DFT results

At the r2SCAN meta-GGA level, Mg1 N3 Ti2 (P-3m1, trigonal) shows a shear modulus of 179 GPa and a Young's modulus of 430 GPa.

According to r2SCAN meta-GGA, Ga1 Ge1 P1 Si1 (R3m, rhombohedral) has a volume of 21 Å³/atom.

At the r2SCAN meta-GGA level, N1 O1 S2 Ta1 Zr1 (P2_1, monoclinic) shows a shear modulus of 65 GPa and a Young's modulus of 171 GPa.

At the r2SCAN+rVV10 with the gap of HSE06, with independent particles level, CuAsSe2 (Pnma) shows a highest principal refractive index at 1550 nm of 4.85.

According to HSE06+D3, gallium monoselenide (P-3m1, trigonal) has a calculated least direct gap of 1.57 eV, a calculated band gap with spin-orbit coupling of 1.54 eV, a density of 5.23 g/cm³ and an energy above competing phases of 6 meV/atom. Experimentally, GaSe (hexagonal) has a density of 5.03 g/cm³ (300 K). Experimentally, GaSe (phase not stated) has a band gap of 2.0 eV. Experimentally, GaSe (ε, P-6m2) has a smallest direct gap of 2.13 eV (single crystal, 4.2 K, magneto-optical absorption).

According to r2SCAN meta-GGA, Au7 Pd5 (Imm2, orthorhombic) has a density of 16.15 g/cm³, an energy above competing phases of 3 meV/atom, a cohesive energy of 3.81 eV/atom and a states at Fermi level of 0.31 per eV per atom.

At the r2SCAN meta-GGA level, Al1 Ge1 Ti1 (Cmcm, orthorhombic) shows an energy of formation of -0.4 eV/atom.

According to r2SCAN meta-GGA, Gd2CdO4 (Fd-3m) has a density of 7.24 g/cm³, an energy above competing phases of 111 meV/atom and a cohesive energy of 5.83 eV/atom.

According to r2SCAN meta-GGA, As2 Ca3 F4 (Pmm2, orthorhombic) has a net moment of 0.0 μB/atom.

At the ensemble Monte Carlo (on r2SCAN's valleys corrected by HSE06, with an input set by hand) level, HgZn2Se3 (Cc) (bands: hse06, direction: fastest, kelvin: 300, field: 100, length: 50, deformation: 2) (remark: with an input chosen by hand) shows a maximum drift velocity of electrons of 1.69 10⁷ cm/s, a field at which electrons reach 90% of their maximum velocity of 15 kV/cm, a field at the electrons' peak velocity of 20 kV/cm, a fall of the electrons' velocity between the field of its maximum and twice that field of 32 %, a drift velocity of electrons at 100 kV/cm of 0.63 10⁷ cm/s and a mean energy of electrons at 100 kV/cm of 1.036 eV.

According to r2SCAN meta-GGA, CaMnSiS4 (Pmn21) has a density of 2.35 g/cm³ and a cohesive energy of 4.37 eV/atom.

At the AMSET without the carriers' screening of phonons (r2SCAN's bands fitted to HSE06's, with spin-orbit coupling) level, Pb1 S2 Sn1 (Pmc2_1, orthorhombic) (temperature: 600, bands: hse06, carriers: electrons, doping: 19) shows a mobility of electrons at 600 K by AMSET of 61 cm²/(V s), a mobility of electrons at 600 K by AMSET along the second-best axis of 67 cm²/(V s), a share of polar phonons in the pure crystal's scattering of electrons at 600 K of 98 %, a rate at which polar phonons scatter electrons in the pure crystal at 600 K of 112.7 per ps, a mobility with 10¹⁹ electrons per cm³ at 600 K by AMSET of 52 cm²/(V s) and a conductivity with 10¹⁹ electrons per cm³ at 600 K by AMSET of 83 S/cm.

According to HSE06 hybrid DFT, silver gallium ditelluride (I-42d, tetragonal) has a calculated least direct gap of 1.19 eV, a density of 5.82 g/cm³ and an energy above competing phases of -61 meV/atom. As measured, it has a band gap of 1.32 eV (chalcopyrite, 300 K) and a density of 6.05 g/cm³ (chalcopyrite, X-ray).

At the Boltzmann equation in r2SCAN+rVV10 level, Tl3ZrSnSe4I (P21) (temperature: 300) shows a mean width of the phonons, as a share of their frequency, at 300 K by the Boltzmann equation in r2SCAN of 9.61 %.

According to r2SCAN meta-GGA, AuHg3 (Pm-3m) has a net moment of 0.0 μB/atom.

At the r2SCAN+rVV10 level, Ba1 In2 P2 (P6_3/mmc, hexagonal) shows a volume of 28 Å³/atom. As measured, Ba1 In2 P2 (P21/m) has a volume of 26.92 Å³/atom (90 K, diffraction).